Q: What does r2SCAN meta-GGA give for RhCoAl2 [Fm-3m, #225]?
A: The density of states within about 0.2 eV of the Fermi energy is 0.343 states/eV per atom and the mean carrier speed at the Fermi energy is 3.988 10⁵ m/s.

Q: What does r2SCAN meta-GGA give for ThCr2Si2-type LaNi2As2?
A: The density of states within about 0.2 eV of the Fermi energy is 0.454 states/eV per atom.

Q: What does DFT (PBE) give for Ta2TiC3 [Immm, #71] (-1% biaxial strain in the (010) plane)?
A: The density of states within about 0.2 eV of the Fermi energy is 0.304 states/eV per atom, the energy relative to the unstrained structure is 5.233 meV per atom and the average of the two in-plane principal stresses (tension taken as positive) is -7.890 GPa.

When MnAu2 (I4/mmm) is measured, the ordered moment is 3.6 μB (powder, for Mn, 0 K, neutron diffraction).
Task: estimate the r2SCAN meta-GGA result for MnAu2 [I4/mmm, #139].
Answer: density of states within about 0.2 eV of the Fermi energy 0.323 states/eV per atom, spin polarization near E_F -16.28 % and highest spin moment of any atom 4.124 μB

Task: estimate the DFT-LDA result for RuTiO4 [Cmmm, #65].
Answer: density of states within about 0.2 eV of the Fermi energy 0.630 states/eV per atom, spin polarization near E_F -33.76 % and highest spin moment of any atom 0.668 μB

Q: What does optB88-vdW give for CaC2-type lutetium dicarbide?
A: The density of states within about 0.2 eV of the Fermi energy is 0.230 states/eV per atom and the mean carrier speed at the Fermi energy is 10.07 10⁵ m/s.

Q: What does DFT (PBE) give for CsCl-type LiAg [Pm-3m, #221]?
A: The density of states within about 0.2 eV of the Fermi energy is 0.295 states/eV per atom, the G_Hill is 13.04 GPa, the Young's modulus (Voigt–Reuss–Hill average) is 35.53 GPa, the elastic tensor component C11 is 46.97 GPa, the elastic tensor component C12 is 40.73 GPa and the elastic tensor component C44 is 30.15 GPa.

Q: What does DFT (PBEsol) give for trinickel silicide [Pm-3m, #221] (-1% biaxial strain in the (001) plane) (remark: doubtful)?
A: The density of states within about 0.2 eV of the Fermi energy is 0.444 states/eV per atom.

Task: estimate the DFT (PBEsol) result for CaPtCdSn [Amm2, #38] (-3% biaxial strain in the (010) plane) (remark: doubtful: the k-mesh, or the interpolation on it, may be too coarse).
Answer: density of states within about 0.2 eV of the Fermi energy 0.321 states/eV per atom

Q: What does DFT (PBE) give for PtCoCuAl [Pmmm] (at 9 GPa)?
A: The density of states within about 0.2 eV of the Fermi energy is 0.764 states/eV per atom, the spin polarization near E_F is -65.61 % and the highest spin moment of any atom is 0.974 μB.

Q: What does r2SCAN meta-GGA give for ordered HfVSi1.5Ge0.5 [Pm, #6] (+0.8% biaxial strain in the (001) plane)?
A: The density of states within about 0.2 eV of the Fermi energy is 0.511 states/eV per atom, the energy relative to the unstrained structure is 1.636 meV per atom and the average of the two in-plane principal stresses (tension taken as positive) is 2.088 GPa.

Q: What does DFT (PBEsol) give for AgNiO4 [Amm2]?
A: The density of states within about 0.2 eV of the Fermi energy is 0.497 states/eV per atom.

Task: estimate the DFT (PBEsol) result for LaMn2Ge2C [P4/mmm].
Answer: density of states within about 0.2 eV of the Fermi energy 0.698 states/eV per atom, spin polarization near E_F -11.50 % and highest spin moment of any atom 0.540 μB

Q: What does rVV10 give for CdSnSe2 [P-6m2, #187] (at 6 GPa)?
A: The density of states within about 0.2 eV of the Fermi energy is 0.486 states/eV per atom.

Q: What does DFT (PBE) give for CsBaSb4 [Pm, #6]?
A: The density of states within about 0.2 eV of the Fermi energy is 0.299 states/eV per atom.

Task: estimate the DFT (PBE) result for Fe3Co2Ni [Cmmm, #65].
Answer: density of states within about 0.2 eV of the Fermi energy 0.896 states/eV per atom, spin polarization near E_F -69.80 % and highest spin moment of any atom 2.710 μB

Task: estimate the vdW-DF-cx result for RuPdPtNi [Pmmm, #47].
Answer: density of states within about 0.2 eV of the Fermi energy 1.529 states/eV per atom and mean carrier speed at the Fermi energy 2.946 10⁵ m/s

Task: estimate the SCAN result for MoPI [P-6m2, #187] (at 6 GPa).
Answer: density of states within about 0.2 eV of the Fermi energy 0.528 states/eV per atom

Task: estimate the AM05 result for CaY2CrO6 [R-3].
Answer: density of states within about 0.2 eV of the Fermi energy 0.563 states/eV per atom, spin polarization near E_F 100 % and highest spin moment of any atom 1.912 μB

Q: What does DFT (PBE) give for B2 PdCu [Pm-3m, #221] (at 12 GPa) (remark: doubtful)?
A: The density of states within about 0.2 eV of the Fermi energy is 0.695 states/eV per atom.

Q: What does r2SCAN+D3(BJ) give for KIn2CSb [P4mm, #99] (+1.5% biaxial strain in the (001) plane) (remark: doubtful)?
A: The density of states within about 0.2 eV of the Fermi energy is 0.295 states/eV per atom.

Q: What does DFT (PBE) give for YLiSi [P-62m, #189] (-3.6% biaxial strain in the (0001) plane) (remark: doubtful)?
A: The density of states within about 0.2 eV of the Fermi energy is 0.112 states/eV per atom.

Q: What does DFT (PBE) give for Ti2O3 [R-3c] (on the lattice of Fe2O3) (remark: doubtful)?
A: The density of states within about 0.2 eV of the Fermi energy is 0.318 states/eV per atom.

Q: What does r2SCAN meta-GGA give for antimony trioxide [P4_2/mcm, #132] (on the lattice of Y2O3) (remark: doubtful)?
A: The density of states within about 0.2 eV of the Fermi energy is 0.080 states/eV per atom.

Task: estimate the PBE+D3(BJ) result for SbNbP2Cl2 [P-6m2] (at 2 GPa).
Answer: density of states within about 0.2 eV of the Fermi energy 0.501 states/eV per atom

Q: What does DFT (PBE) give for TiTaN [Cmmm, #65] (on the lattice of TiMoN)?
A: The density of states within about 0.2 eV of the Fermi energy is 0.524 states/eV per atom.

Q: What does SCAN give for Si5C4Ge [I-4m2] (+1% uniaxial strain along [001])?
A: The density of states within about 0.2 eV of the Fermi energy is 0.141 states/eV per atom.

Task: estimate the DFT (PBEsol) result for a 2D slab of Nb3Se4 (on the lattice of Bi3Se4).
Answer: density of states within about 0.2 eV of the Fermi energy 0.916 states/eV per atom

Task: estimate the DFT (PBEsol) result for tungsten disilicide [P6/mmm, #191].
Answer: density of states within about 0.2 eV of the Fermi energy 0.420 states/eV per atom and total energy with respect to the P6222 structure 623.8 meV per atom

Task: estimate the DFT (PBE) result for TaNb2P3 [Immm].
Answer: density of states within about 0.2 eV of the Fermi energy 0.669 states/eV per atom

Q: What does r2SCAN meta-GGA give for ordered Sn0.375Si0.125Ge0.5 [P-43m, #215] (+1.6% biaxial strain in the (001) plane, other dimensions held)?
A: The density of states within about 0.2 eV of the Fermi energy is 0.019 states/eV per atom.

Q: What does DFT-LDA give for CoIr [P6_3/mmc, #194] (remark: not the ground state)?
A: The density of states within about 0.2 eV of the Fermi energy is 1.486 states/eV per atom, the mean carrier speed at the Fermi energy is 3.032 10⁵ m/s, the spin polarization near E_F is 1.37 % and the highest spin moment of any atom is 1.336 μB.